[vdW-DF] B3 ZnO: volume = 13 Å^3/atom [measured: ZnO (P63mc): volume 11.90 Å³/atom (293 K, diffraction)]
[DFT-PBE] SnPbSi₄C₅Ge [Pm, #6]: volume = 14 Å^3/atom
[DFT-PBEsol] YSc₄N₅ [C2/m, #12]: volume = 12 Å^3/atom
[DFT-PBEsol] Ti₃MoCN [Imm2, #44]: volume = 13 Å^3/atom
[MACE-MPA-0 (machine-learned potential)] K4ZnCd3O6 [P1]: volume = 18 Å^3/atom
[DFT-PBEsol] ordered Hf₀.₅Ti₀.₅Si₂ [F222, #22]: volume = 15 Å^3/atom
[PET-OMat-S (machine-learned potential)] Be₃CdS₃Se [R3m, #160]: volume = 18 Å^3/atom
[DFT-PBE] hcp Zr: volume = 23 Å^3/atom [measured: volume 23.28 Å³/atom (diffraction)]
[r2SCAN+rVV10] GeTiO₃ [R3̄, #148]: volume = 14 Å^3/atom
[DFT-PBEsol] HfZr₂CN₂ [P3̄m1, #164]: volume = 12 Å^3/atom
[DFT-PBE] Ti2NiPtSi2 [P-4m2]: volume = 16 Å^3/atom
[SevenNet-0 (machine-learned potential)] ordered Ba₀.₅Sr₀.₅Nb₃O₆ [R3m, #160]: volume = 13 Å^3/atom